- bcc copper: DFT-PBE volume 12.0 Å³ per atom [observed: Cu (Fm-3m): volume = 11.81 Å³/atom (diffraction)]
- MgSnS3 (magnesium tin sulfide) in P1, #1: AM05 volume 22.3 Å³ per atom
- CGe2Si5 in R3m, #160: DFT (LDA) volume 17.6 Å³ per atom
- Mn2FePd intermetallic in P4/mmm, #123: optB88-vdW volume 13.1 Å³ per atom
- PdNi7Ge7Si in Pm, -1.6% biaxial strain in the (001) plane: SevenNet-l3i5 (machine-learned potential) volume 13.7 Å³ per atom
- yttrium niobate in P-4m2, #115, at 6 GPa: revPBE volume 11.7 Å³ per atom [observed: YNbO4 (C2/c) at ambient pressure: volume = 12.22 Å³/atom (diffraction)]
- TaAl5 intermetallic in P6322, #182: DFT-PBEsol volume 16.0 Å³ per atom
- rocksalt germanium selenide in Fm-3m, #225: DFT-r2SCAN volume 22.2 Å³ per atom [observed: GeSe (Pnma): volume = 22.57 Å³/atom (diffraction)]